Computed values

Task: estimate the PET-MAD-S 1.6 (machine-learned potential) result for B19 TiPd (Pmma).
Answer: volume 15.4 Å3/atom
In experiments on TiPd (Pm-3m), the volume is 16.08 Å³/atom (diffraction).

Task: estimate the AM05+SOC result for CsCl-type SiRu (Pm-3m) (+1.6% biaxial strain in the (001) plane).
Answer: volume 12.6 Å3/atom

Task: estimate the MACE-MPA-0 (machine-learned potential) result for BaPd2PSb (P4mm) (+2% equibiaxial strain in (001)).
Answer: volume 23.7 Å3/atom

Task: estimate the SevenNet-0 (machine-learned potential) result for TiO2 (P3121).
Answer: volume 20.1 Å3/atom
In the lab, TiO2 (P42/mnm) shows a volume of 10.38 Å³/atom (diffraction).

Q: What does revTPSS give for ZrTaTi2Si4 (Pmm2) (remark: doubtful)?
A: The volume is 15.4 Å3/atom.

Task: estimate the MACE-MPA-0 (machine-learned potential) result for Cu2CdSnO4 (P-3m1) (under 15 GPa).
Answer: volume 13.3 Å3/atom

Q: What does PBE give for ordered W0.5Mo0.5Ni3 (P-6m2)?
A: The volume is 12.0 Å3/atom.

Task: estimate the LDA result for MoO3 (Pna21).
Answer: volume 12.9 Å3/atom
Experimentally, MoO3 (Pnma) has a volume of 12.69 Å³/atom (diffraction).

Q: What does r2SCAN give for WSn2 (P6222)?
A: The volume is 19.5 Å3/atom.

Task: estimate the MACE-MPA-0 (machine-learned potential) result for LuNi5 (P6/mmm) (-1% uniaxial strain along [1-100]).
Answer: volume 13.2 Å3/atom
As measured, unstrained LuNi5 (P6/mmm) has a volume of 13.39 Å³/atom (diffraction).

Task: estimate the GFN1-xTB (tight binding) result for Al4P2AsSb (Cm).
Answer: volume 22.2 Å3/atom

Q: What does AM05 give for MoSi2-type AlAu2 (I4/mmm)?
A: The volume is 16.3 Å3/atom.

Q: What does PBEsol give for AgInSn (Imm2)?
A: The volume is 22.5 Å3/atom.

Task: estimate the PBEsol result for CaCuOS (Pmmm).
Answer: volume 16.3 Å3/atom

Q: What does PBE give for SnGeSi4N8 (Pm) (+1.6% equibiaxial strain in (001))?
A: The volume is 12.1 Å3/atom.

Task: estimate the PBEsol result for FeCoNi2B2 (Fmm2).
Answer: volume 8.5 Å3/atom